How well do first-principles methods describe K4Zr5O12 (P-3m1)?

Lattice constant a. Experiment gives 5.821 Å (diffraction). Calculations give 5.829 Å with r2SCAN.

Lattice constant c. Measurements give 10.437 Å (diffraction). Calculations give 10.46 Å with r2SCAN.

Volume. Measurements give 14.58 Å³/atom (diffraction). Calculations give 14.66 Å³/atom with r2SCAN, 14.58 Å³/atom with HSE06 and 14.54 Å³/atom with r²SCAN+rVV10.